{"formula": "orthorhombic Hg3SSe2", "sg": "Cmc21, no. 36", "xc": "HISS", "calculated band-gap energy [eV]": 0.46}
{"formula": "orthorhombic Lu4PbBaO8", "sg": "Amm2, no. 38", "case": "+3% biaxial strain in the (001) plane, other dimensions held", "xc": "GGA-PBEsol", "calculated band-gap energy [eV]": 2.76}
{"formula": "rhombohedral Zn4Mg3Se7", "sg": "R3, no. 146", "xc": "HSE", "calculated band-gap energy [eV]": 2.86}
{"formula": "tetragonal GaCu2LuS4", "sg": "I-4, no. 82", "xc": "optB88-vdW+U", "calculated band-gap energy [eV]": 1.75}
{"formula": "hexagonal CuNiSr2Sb2", "sg": "P-6m2, no. 187", "case": "-2.4% biaxial strain in the (0001) plane", "xc": "HISS+SOC", "calculated band-gap energy [eV]": 0.00}
{"formula": "CdZn5Te6", "sg": "P-4m2", "xc": "evGW0@r2SCAN", "calculated band-gap energy [eV]": 2.29}
{"formula": "cubic GaP", "sg": "Fm-3m, no. 225", "case": "on the lattice of InP", "xc": "r²SCAN", "calculated band-gap energy [eV]": 0.00, "expt.": "unstrained GaP (F-43m): band gap = 2.24 eV (300 K)"}
{"formula": "rhombohedral CaSrNBr", "sg": "R3m, no. 160", "xc": "RS-DDH", "calculated band-gap energy [eV]": 3.60}
{"formula": "orthorhombic MoYN3", "sg": "Ama2, no. 40", "case": "+1.5% biaxial strain in the (010) plane", "xc": "GLLB-SC", "calculated band-gap energy [eV]": 2.13}
{"formula": "orthorhombic AlZr5", "sg": "Cmmm, no. 65", "case": "on the lattice of Zr5In", "xc": "HSE", "calculated band-gap energy [eV]": 0.00}
{"formula": "Li2SiS3", "sg": "Cmc21", "case": "at 8 GPa", "xc": "DSH", "calculated band-gap energy [eV]": 4.99}
{"formula": "HfTa2W3C6", "sg": "P4mm", "case": "on the lattice of HfTa2Nb3C6", "xc": "HSE", "calculated band-gap energy [eV]": 0.00}
{"formula": "tetragonal VLiBeO4", "sg": "I-4, no. 82", "case": "+2.25% biaxial strain in the (100) plane", "xc": "r²SCAN", "calculated band-gap energy [eV]": 3.97}
{"formula": "Cs2CuAuBr6", "sg": "I4/mmm", "xc": "HSE", "remark": "doubtful: two programs disagree under PBEsol", "calculated band-gap energy [eV]": 1.44}
{"formula": "tetragonal Ag4Au", "sg": "I4/m, no. 87", "case": "at 5 GPa", "xc": "r²SCAN", "calculated band-gap energy [eV]": 0.00}
{"formula": "orthorhombic Ga2SeTe2", "sg": "Imm2, no. 44", "xc": "HLE17", "calculated band-gap energy [eV]": 1.38, "expt.": "Ga2SeTe2 (defect zincblende, vacancies without long-range order, F-43m): band gap = 1.27 eV (optical transmission and reflectance)"}